Q: What does DFT-PBEsol give for Ge₂NiY₆ [P6̄2m, #189]?
A: The density of states within about 0.2 eV of the Fermi level is 1.380 states/eV per atom.

Q: What does WC give for AgCuPbY [F4̄3m, #216]?
A: The volume is 20.2 Å³/atom.

Task: estimate the SevenNet-l3i5 (machine-learned potential) result for Sn4C5 [C2/m].
Answer: volume 14.9 Å³/atom

Task: estimate the DFT (r2SCAN) result for AlIrLu [P6̄2m, #189] (under biaxial strain of -3.6% in the (0001) plane, other dimensions fixed).
Answer: density of states within about 0.2 eV of the Fermi level 0.614 states/eV per atom, energy relative to the unstrained cell 45.19 meV/atom and mean in-plane stress, positive in tension -11.92 GPa

Task: estimate the DD-RSH-CAM result for C₂₂H₁₅Br₂O₆P [P1, #1].
Answer: theoretical band gap 5.98 eV

Q: What does r²SCAN+SOC give for Ti2CSn MAX phase [P63/mmc]?
A: The density of states within about 0.2 eV of the Fermi level is 0.443 states/eV per atom.

Q: What does hybrid DFT (HSE06) give for ordered La₃MnIn₀.₅Ga₀.₅S₇ [P3, #143] (antiferromagnetic order between adjacent (0001) planes)?
A: The volume is 23.5 Å³/atom.

Task: estimate the MACE-MPA-0 (machine-learned potential) result for InIr₇ [Fm3̄m, #225] (in the Pt₇In lattice).
Answer: shear modulus (Hill average) 119.9 GPa, Young's modulus (Hill average) 300.9 GPa, elastic constant C11 328.6 GPa, elastic constant C12 142.6 GPa, elastic constant C44 142.1 GPa and Poisson's ratio (Hill average) 0.255

Task: estimate the rVV10 result for Lu2Br5 [P21/m] (-1.5% uniaxial strain along [010]).
Answer: energy relative to the unstrained cell 1.096 meV/atom and uniaxial stress, positive in tension -0.862 GPa

Task: estimate the LDA+U result for sodium hexafluorotitanate [P3̄1m, #162].
Answer: theoretical band gap 5.37 eV

Task: estimate the G0W0+BSE result for monoclinic ZrO2 [P21/c] (+4.5% shear strain between [010] and [100]).
Answer: binding energy of the lowest direct exciton 0.481 eV, energy of the lowest bright exciton 4.876 eV and refractive index at 589 nm with excitons 2.292
As measured, unstrained ZrO2 (baddeleyite, P21/c) has a refractive index of 2.19 (at 589 nm).

Task: estimate the r²SCAN+D3(BJ) result for C3H3N7O3 [P-1].
Answer: formation energy 0.03 eV/atom

Q: What does DFT (r2SCAN) give for CGeSi₆ [Amm2, #38] ([001] axis strained uniaxially by -0.75%)?
A: The density of states within about 0.2 eV of the Fermi level is 0.071 states/eV per atom, the energy relative to the unstrained cell is 0.495 meV/atom and the uniaxial stress, positive in tension is -1.075 GPa.

Task: estimate the DFT-PBEsol result for cubic lanthanum ferrite (remark: doubtful).
Answer: volume 11.0 Å³/atom
In the lab, LaFeO3 (Pnma) shows a volume of 12.10 Å³/atom (50 K, diffraction).

Q: What does optB88-vdW give for ordered Al₀.₂₅Ga₀.₇₅Te₀.₇₅Se₀.₂₅ [Cm, #8] (biaxially strained by +0.5% in the (001) plane)?
A: The theoretical smallest direct gap is 0.801 eV.

Q: What does DFT-PBEsol give for CsPO2 [P3121]?
A: The bulk modulus is 14 GPa.

Q: What does hybrid DFT (HSE06) give for Sc3Ni2Zn [P4/mmm]?
A: The density of states within about 0.2 eV of the Fermi level is 0.364 states/eV per atom.

Q: What does EAM (force field) give for FeNi5 [C2/m] (remark: without LO-TO splitting)?
A: The highest zone-center phonon is 314 cm-1.

Q: What does DFT-PBEsol give for B₂In₃N₅ [C2/m, #12]?
A: The density of states within about 0.2 eV of the Fermi level is 0.092 states/eV per atom.

Task: estimate the r²SCAN+rVV10 result for BrCoTe [P3m1, #156].
Answer: theoretical band gap 0.92 eV

Q: What does vdW-DF give for Cl₂GaI₂Y [P1̄, #2] (biaxially strained by -1% in the (001) plane)?
A: The theoretical smallest direct gap is 1.665 eV.

Task: estimate the hybrid DFT (HSE06) result for LuNOV [P4/mmm, #123] (biaxially strained by +3% in the (001) plane).
Answer: volume 12.5 Å³/atom

Task: estimate the hybrid DFT (HSE06) result for PSbSr₃ [Pmmn, #59].
Answer: onset of strong absorption (10 per μm) 2.240 eV, reflectance at 589 nm 31.05 %, refractive index at 589 nm 3.500, extinction coefficient at 589 nm 0.234, refractive index at 193 nm 1.419 and extinction coefficient at 193 nm 1.723

Task: estimate the hybrid DFT (HSE06) result for BBaF₅ [Pmn2₁, #31] (biaxially strained by +0.5% in the (001) plane).
Answer: theoretical smallest direct gap 9.840 eV